1. lanthanum indium bismuth telluride (LaIn2BiTe4) in P2/m, +2.4% (001) biaxial strain: WC computed electronic band gap 0.00 eV
2. LaSb2O4I in P4/mmm: r2SCAN electron effective mass m* 0.21 mₑ
3. CuNiSb in P4/nmm, on the lattice of RhNiSb: r2SCAN phonon contribution to the basal-plane electrical resistivity at room temperature 18.03 μΩ cm, c-axis ρe-ph at room temperature 19.05 μΩ cm, electron-phonon coupling parameter 0.405, mean free path of electrons at room temperature 6.130 nm
4. cadmium zinc sulfide (CdZn3S4) in R3m, at 6 GPa: DD-r2SCANH computed electronic band gap 3.45 eV [lab value: Cd0.25Zn0.75S (alloy, P63mc): band gap = 3.2 eV (film, optical absorption)]
5. Cs2NaInBr3Cl3 in Fmm2: r2SCAN largest normal-mode wavenumber at the simulation cell's Brillouin-zone center 255.1 cm-1
6. potassium barium tungsten oxide (K2BaW2O8) in R-3m: HISS mean atomic volume 17.6 A^3/atom
7. cesium thallium niobium selenide (CsTl2NbSe4) in I-42m: r2SCAN lowest optical-branch frequency at the BZ center (negative for an imaginary mode) 23.18 cm-1, relative permittivity εr (electronic contribution, averaged over directions) 5.706, directionally averaged long-wavelength refractive index 2.389, birefringence (ne − no) -0.375
8. MgNb2Ti in P4/mmm, on the lattice of MgZr2Ti: HSE06 (remark: without LO-TO splitting) highest Γ-point phonon frequency 260 cm-1